DFT results

Calculations on ZrRuPdSi2 (I-4m2, No. 119) with PET-OMat-S (machine-learned potential) yield a shear modulus (VRH average) of 83.78 GPa, a VRH Young's modulus of 216.6 GPa, an elastic constant C11 of 267.9 GPa, an elastic constant C12 of 145.1 GPa, an elastic constant C13 of 105.8 GPa and an elastic constant C33 of 316.9 GPa. With SevenNet-0 (machine-learned potential), we obtain for Sr2TiNbO6 (P4/mmm) a shear modulus (VRH average) of 79.06 GPa, a VRH Young's modulus of 204.5 GPa, an elastic constant C11 of 302.4 GPa, an elastic constant C12 of 97.48 GPa, an elastic constant C13 of 99.51 GPa and an elastic constant C33 of 287.7 GPa. With PET-OMat-S (machine-learned potential), we obtain for In3PAsSb (Cm, No. 8) a shear modulus (VRH average) of 24.36 GPa, a VRH Young's modulus of 62.18 GPa, an isotropic Poisson ratio (VRH) of 0.276, a Vickers hardness (empirical model) of 3.678 GPa, a longitudinal sound velocity v_l (polycrystalline) of 3.906 km s⁻¹ and a transverse elastic wave velocity in the polycrystal of 2.171 km s⁻¹. Measurements on TiO2 (phase not stated) find a Young's modulus of 280 GPa (typical, dense ceramic). Measurements on TiO2 (rutile, P42/mnm) find a shear modulus of 111 GPa, a Poisson's ratio of 0.29 (isotropic polycrystalline average) and a longitudinal speed of sound of 9.21 km/s. Calculations on anatase titanium dioxide (I4_1/amd, No. 141) with LDA+U yield a shear modulus (VRH average) of 67.39 GPa, a VRH Young's modulus of 181.2 GPa, a ΔE (vs. P3121 phase) of -326.3 meV atom⁻¹, an isotropic Poisson ratio (VRH) of 0.344 and a longitudinal sound velocity v_l (polycrystalline) of 8.584 km s⁻¹. With MACE-MPA-0 (machine-learned potential), we obtain for Ga2AlNP2 (P3m1, No. 156) (on the lattice of In2AlNP2) a shear modulus (VRH average) of 16.95 GPa, a VRH Young's modulus of 45.47 GPa, an elastic constant C11 of 68.30 GPa, an elastic constant C12 of 54.95 GPa, an elastic constant C13 of 17.07 GPa and an elastic constant C33 of 114.4 GPa. In the lab, Te (P3121) shows a shear modulus of 15.5 GPa (trigonal, polycrystal, 293 K), a Young's modulus of 41 GPa, a C11 of 34.4 GPa (trigonal, single crystal, 298 K), a C12 of 8.45 GPa (single crystal), a C13 of 26 GPa and a C33 of 72.2 GPa (trigonal, single crystal). With CHGNet 0.3.0 (machine-learned potential), we obtain for trigonal tellurium (remark: doubtful: it relaxed to a cell whose proportions differ from the given one's by over 8%) a shear modulus (VRH average) of 3.39 GPa, a VRH Young's modulus of 9.62 GPa, an elastic constant C11 of 19.84 GPa, an elastic constant C12 of 14.70 GPa, an elastic constant C13 of 22.24 GPa and an elastic constant C33 of 46.89 GPa. With PET-OMat-S (machine-learned potential), we obtain for lithium zinc phosphate (LiZnPO4) (I-4, No. 82) a shear modulus (VRH average) of 28.03 GPa, a VRH Young's modulus of 73.15 GPa, an elastic constant C11 of 90.22 GPa, an elastic constant C12 of 37.07 GPa, an elastic constant C13 of 55.66 GPa and an elastic constant C33 of 88.43 GPa. Experiment gives unstrained BP (F-43m) a shear modulus of 136 GPa, a Young's modulus of 324 GPa and a Poisson's ratio of 0.19. With rev-vdW-DF2, we obtain for boron phosphide (BP) (Fmm2, No. 42) (on the lattice of BAs) a shear modulus (VRH average) of 40.30 GPa, a VRH Young's modulus of 87.93 GPa and an isotropic Poisson ratio (VRH) of 0.091. With PET-OMat-S (machine-learned potential), we obtain for Zr3Hf (Pm-3m, No. 221) a shear modulus (VRH average) of 32.02 GPa, a VRH Young's modulus of 85.46 GPa, an elastic constant C11 of 113.0 GPa, an elastic constant C12 of 72.48 GPa, an elastic constant C44 of 43.56 GPa and an isotropic Poisson ratio (VRH) of 0.334. Calculations on In2AlGaSb3As (Amm2, No. 38) with PET-OMat-S+D3(BJ) (machine-learned potential) yield a shear modulus (VRH average) of 23.89 GPa, a VRH Young's modulus of 61.74 GPa, an isotropic Poisson ratio (VRH) of 0.292, a Vickers hardness (empirical model) of 3.607 GPa, a longitudinal sound velocity v_l (polycrystalline) of 3.929 km s⁻¹ and a transverse elastic wave velocity in the polycrystal of 2.128 km s⁻¹. With LDA, we obtain for In2AlAs3 (I-4m2, No. 119) a shear modulus (VRH average) of 32.09 GPa, a VRH Young's modulus of 82.56 GPa, an elastic constant C11 of 114.6 GPa, an elastic constant C12 of 29.15 GPa and an elastic constant C13 of 50.38 GPa. With GGA-PBEsol, we obtain for Y3Sc2N5 (R-3m, No. 166) a shear modulus (VRH average) of 135.0 GPa, a VRH Young's modulus of 324.5 GPa, an elastic constant C11 of 357.6 GPa, an elastic constant C12 of 94.10 GPa, an elastic constant C13 of 90.35 GPa and an elastic constant C33 of 368.4 GPa. With PET-OMAD-S+D3(BJ) (machine-learned potential), we obtain for BiSb3Se3Te3 (R3m, No. 160) a shear modulus (VRH average) of 19.68 GPa, a VRH Young's modulus of 51.98 GPa and an isotropic Poisson ratio (VRH) of 0.321. With PET-OMat-S (machine-learned potential), we obtain for AlMoCo4 (F-43m, No. 216) a shear modulus (VRH average) of 84.79 GPa, a VRH Young's modulus of 223.9 GPa, an elastic constant C11 of 292.4 GPa, an elastic constant C12 of 164.8 GPa, an elastic constant C44 of 102.6 GPa and an isotropic Poisson ratio (VRH) of 0.320. Calculations on InGaNAs (R3m, No. 160) with GGA-PBE yield a shear modulus (VRH average) of 34.70 GPa, a VRH Young's modulus of 90.35 GPa, an elastic constant C11 of 130.5 GPa, an elastic constant C12 of 53.03 GPa, an elastic constant C13 of 40.33 GPa and an elastic constant C33 of 156.5 GPa. With PET-OMat-S (machine-learned potential), we obtain for LiCu6Cd (P4/mmm, No. 123) a shear modulus (VRH average) of 27.79 GPa, a VRH Young's modulus of 76.40 GPa, an elastic constant C11 of 128.9 GPa, an elastic constant C12 of 81.91 GPa, an elastic constant C13 of 97.08 GPa and an elastic constant C33 of 107.1 GPa.